First-principles data

According to HSE06, BaY2PdO5 (space group P4/mbm) has a calculated minimum direct energy gap of 4.05 eV.
According to r²SCAN+U, Co2(AsO4)Cl (space group I41/amd, #141) has a maximal altermagnetic spin-splitting energy of 0.24 eV, an average altermagnetic spin splitting of 0.052 eV and a stabilization energy of the best altermagnetic state over the best non-altermagnetic state of 2.2 meV per magnetic atom.
According to r2SCAN, Re2OsC (space group P-3m1) has a modulus of elasticity in shear of 245 GPa and a Young's modulus E of 613 GPa.
At the HSE06 with spin-orbit coupling level, antimony sulphoiodide (space group Pnma, #62) shows a calculated band gap of 2.09 eV. When it is measured, the optical gap is 1.95 eV (paraelectric, 300 K, optical absorption edge).
At the r²SCAN+U level, gamma-sodium ferrite shows a magnetic moment per atom of 0.00 Bohr magnetons per atom. In the lab, NaFeO2 (R-3m) shows a saturation moment per atom of 1.25 μB (in a saturating field, pulsed-field magnetization to 25 T).
According to r2SCAN, LaWRu4Ge3 (space group P4/mmm, #123) has a crystal density of 10.40 g/cm³, a cohesive energy (E_coh) of 5.86 eV/atom and a density of states at the Fermi level of 0.355 per eV per atom.
At the r2SCAN level, Fe2GeN3 (space group C2221, #20) shows a calculated band gap of 0.28 eV.
According to r²SCAN+rVV10, caesium nitrite (space group P3121, #152) has a formation energy per atom of -1.05 eV/atom. Experiment gives CsNO2 (cubic, Pm-3m) a formation enthalpy of -369.4 kJ/mol, or -0.9571 eV/atom (298 K).
At the r²SCAN+U+rVV10 level, Ca2Co3O8 (space group P-1, #2) shows a formation energy per atom of -1.73 eV/atom.
At the HSE06 level, PdGa2S4 (space group I4/m, #87) shows a calculated band gap of 2.87 eV.
According to r2SCAN, Mg6MnO8 (space group Fm-3m, #225) has a calculated band gap of 3.45 eV.
At the r2SCAN level, Ta2Co5Ir (space group P4/mmm, #123) shows a largest atom-resolved magnetic moment of 1.39 Bohr magnetons, a magnetization of 0.43 T, a Fermi-level spin polarization magnitude of 79 % and a magnetic energy difference ΔE = E_other − EFM (lowest-energy other order) of 11 meV per magnetic atom.